| Formula | Symmetry | System | measured | Functional | Remark | Result |
|---|---|---|---|---|---|---|
| MnFePt2 | #47 | - | - | PBEsol | - | electronic density of states near the Fermi level (within about 0.4 eV) 0.670 states/eV per atom; largest on-site spin moment 3.560 μ_B |
| cadmium metastannate | #12 | +1% biaxial strain in the (010) plane | unstrained CdSnO3 (perovskite): band gap = 3.0 eV | HSE06@PBE | - | calculated band gap E_g 1.96 eV |
| lithium manganese phosphate | #82 | - | LiMnPO4 (Pnma): density = 3.4 g/cm³ (theoretical (crystallographic) density) | PBE | - | density 2.894 g/cm³; average nearest-neighbor distance 1.697 Å; a 4.884 Å; unit cell dimension c 7.547 Å; smallest separation between any manganese atom and another atom 2.067 Å |
| InGa3Al2N6 | P3m1 | - | - | BLYP | doubtful: it includes the strain energy of another functional's geometry | formation energy from the elements -0.59 eV atom⁻¹ |
| YGa2N3 | #164 | - | - | MACE-MPA-0 (machine-learned potential) | without LO-TO splitting | highest Γ-point phonon frequency 551 cm-1 |
| HfZr2O6 | #139 | at 6 GPa | - | PBE | - | a 3.583 Å; unit cell dimension c 15.20 Å; density 7.777 g/cm³; average nearest-neighbor distance 2.191 Å; smallest first-neighbour distance of oxygen 2.188 Å; longest center-to-vertex distance in the O coordination polyhedron 2.198 Å |
| GeSnS2Se2 | - | two-dimensional (2D) nanosheet, -1.2% uniaxial strain along a shortest lattice vector | - | HSEsol | - | calculated E_g (direct) 1.316 eV |
| MnFeCo3Pt3 | R-3m | on the lattice of MnFeCo3Ni3 | - | PBEsol | doubtful | electronic density of states near the Fermi level (within about 0.2 eV) 1.088 states/eV per atom; spin polarization around the Fermi energy 9.26 % |
| PbZnSe2 | #156 | - | - | rev-vdW-DF2 | - | volume 29.5 Å3/atom |
| NbMoNi6 | #187 | - | - | r²SCAN | doubtful: it includes the strain energy of another functional's geometry | formation energy from the elements -0.13 eV atom⁻¹ |
| ordered CuCl0.25I0.75 | #8 | at 1 GPa | - | PBEsol | - | volume 23.8 Å3/atom |
| ZrTaSi2 | #166 | - | - | PET-MAD-S 1.6 (machine-learned potential) | - | Hill shear modulus 54.80 GPa; E_Hill 145.3 GPa; C11 213.3 GPa; C12 78.87 GPa; C13 122.3 GPa; C33 177.6 GPa |
| calcium chloride | - | two-dimensional (2D) nanosheet, +3% uniaxial strain in its plane, at right angles to a shortest lattice vector, other dimensions held | - | HSE06@PBE | - | electron affinity (EA) 1.60 eV |
| MoC2 | #180 | - | - | PBE | - | formation energy from the elements 1.21 eV atom⁻¹ |
| gallium(II) sulfide | #186 | - | GaS (P63/mmc): band gap = 2.55 eV (derivative of transmittance and reflectance spectra) | r²SCAN+D3(BJ)-ATM | - | calculated band gap E_g 1.95 eV |
| lanthanum niobate | #31 | - | - | PBEsol | doubtful | conduction-band effective mass 3.85 m0 |
| Pt | Fm-3m | - | volume = 15.09 Å³/atom (diffraction) | revTPSS | - | volume 15.0 Å3/atom |
| ZrTiN2 | C2/m | - | - | PBEsol | - | calculated band gap E_g 0.00 eV |
| ordered Ge0.75Si0.25 | #166 | +3% biaxial strain in the (0001) plane, other dimensions held | - | rev-vdW-DF2 | - | strain energy per atom 19.86 meV/atom; average of the two in-plane principal stresses (tension taken as positive) 4.202 GPa |
| Cd3ZnSeTe3 | #160 | - | - | PET-MAD-S 1.6 (machine-learned potential) | - | formation energy from the elements -0.62 eV atom⁻¹ |
| SrPbTi2O6 | #44 | -1.5% uniaxial strain along [001] | Pb0.5Sr0.5TiO3 (alloy): optical gap = 3.55 eV (film) | HSE06 | doubtful: the step to a band edge, which was taken from another method's bands, may not hold here | calculated band gap E_g 3.55 eV |
| SrBi2Ta2O9 | I4/mmm | -2% biaxial strain in the (001) plane | - | PBEsol | - | m_h* (harmonic average over directions) 1.602 m0; strain energy per atom 12.44 meV/atom; average of the two in-plane principal stresses (tension taken as positive) -7.401 GPa |
| MoSSe | #186 | - | MoSSe (P3m1): band gap = 1.96 eV (film, 1 layer, 13 K, scanning tunnelling spectroscopy) | LDA | - | calculated band gap E_g 0.62 eV |
| ordered Cd0.5Zn0.5O | #156 | -0.75% biaxial strain in the (0001) plane | - | PET-OMAD-S (machine-learned potential) | - | lowest zone-centre optic mode frequency (negative when imaginary) 63.15 cm-1 |
| GaBO2S | #46 | +2.4% shear strain between [010] and [001] | - | PBEsol | - | strain energy per atom 0.395 meV/atom; shear stress 0.374 GPa |
| sodium bismuthate | #167 | - | - | GW (G0W0@PBEsol) | - | calculated E_g (direct) 1.160 eV |
| PtAg | #187 | - | - | PBEsol | - | density 16.08 g/cm³; average nearest-neighbor distance 2.758 Å; a 2.758 Å; unit cell dimension c 4.750 Å; average distance from the Pt site to its 12 nearest neighbors 2.808 Å |
| BST50 | #225 | - | - | PBE | - | bulk modulus 166 GPa |
| tin disulfide | - | two-dimensional (2D) nanosheet | - | HSE06@PBE | - | calculated band gap E_g 2.36 eV |
| Cu3In2AlO6 | #164 | -1% biaxial strain in the (10-10) plane | - | PBEsol | - | strain energy per atom 2.531 meV/atom; average of the two in-plane principal stresses (tension taken as positive) -3.106 GPa |
| 21R-silicon carbide | - | +3% uniaxial strain along [0001] | - | Tersoff (force field) | - | strain energy per atom 15.09 meV/atom; applied uniaxial stress (σ > 0 for tension) 15.70 GPa |
| Ba2YNbO6 | Fm-3m | +1.5% uniaxial strain along [111] | - | PBE | - | lowest zone-centre optic mode frequency (negative when imaginary) -86.68 cm-1; relative permittivity ε_r (electronic contribution, averaged over directions) 4.800; orientationally averaged refractive index in the long-wavelength limit 2.191; birefringence (n_e − n_o) 0.003 |